Simulation summary

compound & space group & case & expt. & method & remark & result \\
\hline
Ti2NbN3 & Immm & - & - & DFT (r2SCAN) & - & volume 9.9 Å³ per atom \\
Rb5AgO2Se & P4/mmm & on the lattice of Rb5AgO2Te & - & hybrid DFT (HSE06) & - & theoretical band gap 2.35 eV \\
hexagonal Zr4PbCdC2 & P-6m2 & - & - & DFT (PBEsol) & - & reflectance at 589 nm 49.99 %; refractive index at 589 nm 2.885; extinction coefficient at 589 nm 2.825; refractive index at 193 nm 1.729; extinction coefficient at 193 nm 2.416 \\
orthorhombic CuZn2AlTe4 & Ama2 & - & - & hybrid DFT (HSE06) & - & energy relative to the I-42m order 15.87 meV/atom \\
monoclinic C6H2F4O2 & P2_1/c & - & - & PET-MAD-S 1.6+D3(BJ) (machine-learned potential) & without LO-TO splitting & top optical phonon 3391 cm⁻¹ \\
trigonal NbMoInC & P-3m1 & - & - & DFT (r2SCAN) & - & lattice constant a 3.149 Å; lattice constant c 14.17 Å; density 8.616 g/cm³; mean distance to the nearest neighbour 2.356 Å \\
orthorhombic Al5N3PAs & Imm2 & - & - & PBEsol+D3(BJ) & - & density of states within about 0.2 eV of the Fermi level 0.048 states/eV per atom \\
orthorhombic CsCaClBr2 & Cmcm & - & - & DFT (r2SCAN) & - & bulk modulus 21 GPa \\
rhombohedral BSiAsN4 & R3 & keeping the BSiPN4 lattice & - & hybrid DFT (HSE06) & - & theoretical band gap 5.94 eV \\
rhombohedral MgCd2Sn2Se5 & R3m & R3m-ordered, unlike-pair fraction 30% & - & PET-OMAD-S (machine-learned potential) & - & elastic constant C44 31.10 GPa; highest zone-centre vibration of the computed cell 241.7 cm⁻¹; energy relative to the R3m order with 20% unlike pairs -0.190 meV/atom; Poisson's ratio (Hill average) 0.316; longitudinal speed of sound in a polycrystal 3.828 km/s; transverse speed of sound in a polycrystal 1.987 km/s \\
Cd3Y3AgCuZn & P-6 & - & - & AM05 & - & density of states within about 0.2 eV of the Fermi level 0.754 states/eV per atom \\
V3Ru2 & C2/m & - & - & DFT (r2SCAN) & - & volume 13.2 Å³ per atom \\
Ru2NiCuAl2 & P4mm & - & - & PET-OMAD-S (machine-learned potential) & - & volume 12.5 Å³ per atom \\
IrO2 & Pa-3 & - & - & optB86b-vdW & - & density of states within about 0.4 eV of the Fermi level 0.628 states/eV per atom \\
trigonal Ta3MoN2 & P3m1 & under biaxial strain of +1.5% in the (0001) plane & - & DFT (r2SCAN) & - & lattice constant a 3.114 Å; lattice constant c 9.465 Å; density 13.93 g/cm³; mean distance to the nearest neighbour 2.159 Å; shortest distance from Mo to its first shell of neighbours 2.144 Å; longest distance from Mo to its first shell of neighbours 2.144 Å \\
monoclinic Co2Cu5Ni5 & C2/m & - & - & DFT (r2SCAN) & doubtful: the average over energy may be far from the value at the Fermi level itself, and can even change the other way & density of states within about 0.4 eV of the Fermi level 0.840 states/eV per atom \\
tetragonal Ta2Si & I4/mmm & - & - & LAK & - & volume 16.9 Å³ per atom \\
trigonal ordered Mg0.5Zn1.5RhSi & P3m1 & - & - & DFT (r2SCAN) & - & volume 14.9 Å³ per atom \\
monoclinic Pd7Ag4 & C2/m & - & - & EAM (force field) & without LO-TO splitting & top optical phonon 197 cm⁻¹ \\
tetragonal Pd5Ag2As & I4/mmm & - & - & DFT (r2SCAN) & - & energy of formation -0.15 eV per atom \\
NbPt6Sn & P4/mmm & - & - & hybrid DFT (HSE06) & - & elastic constant C33 328.9 GPa; elastic constant C44 71.33 GPa; Poisson's ratio (Hill average) 0.349; longitudinal speed of sound in a polycrystal 4.384 km/s; transverse speed of sound in a polycrystal 2.108 km/s; elastic Debye temperature 280.8 K \\
orthorhombic LaPtPd2Ga2 & Cmmm & under biaxial strain of -1.2% in the (010) plane & - & DFT (r2SCAN) & - & theoretical band gap 0.00 eV \\
tetragonal Pd8In & I4/mmm & - & - & hybrid DFT (HSE06) & doubtful: it includes the strain energy of another functional's geometry & energy of formation -0.31 eV per atom \\
Hf5ZrC2P2 & Amm2 & -1.5% biaxial strain in the (100) plane & - & DFT (r2SCAN) & - & lattice constant a 8.684 Å; lattice constant b 3.368 Å; lattice constant c 10.72 Å; density 11.33 g/cm³; mean distance to the nearest neighbour 2.335 Å; shortest distance from C to its first shell of neighbours 2.250 Å \\
tetragonal Pt4NiHg & P4/mmm & - & - & DFT (r2SCAN) & - & energy of formation -0.04 eV per atom \\
Gd2S3-type Y2O3 & - & under biaxial strain of +1.6% in the (001) plane & unstrained Y2O3 (Ia-3): volume = 14.90 Å³/atom (295 K, diffraction) & DFT (r2SCAN) & - & volume 13.0 Å³ per atom \\
cubic ordered Mg0.5Zn0.5Sc2Se4 & F-43m & under biaxial strain of +1% in the (001) plane & - & MACE-MPA-0 (machine-learned potential) & - & energy relative to the unstrained cell 1.003 meV/atom; mean in-plane stress, positive in tension 0.645 GPa \\
C28H16N2 & C2/c & +1.2% shear strain between [010] and [001] & - & r2SCAN+D3(BJ)-ATM & - & theoretical smallest direct gap 1.696 eV \\
Hf3In & P63/mmc & - & - & MACE-MPA-0 (machine-learned potential) & without LO-TO splitting & top optical phonon 129 cm⁻¹ \\
CdSiCl6 & R-3 & - & - & DFT (r2SCAN) & - & energy of formation -1.15 eV per atom \\
orthorhombic CrRuP & Pnma & under biaxial strain of +0.8% in the (001) plane & - & SevenNet-l3i5 (machine-learned potential) & - & energy relative to the unstrained cell 0.920 meV/atom; mean in-plane stress, positive in tension 1.434 GPa \\
trigonal RbTlHg2Sb2 & P-3m1 & - & - & MACE-MPA-0+D3(BJ) (machine-learned potential) & - & volume 32.7 Å³ per atom \\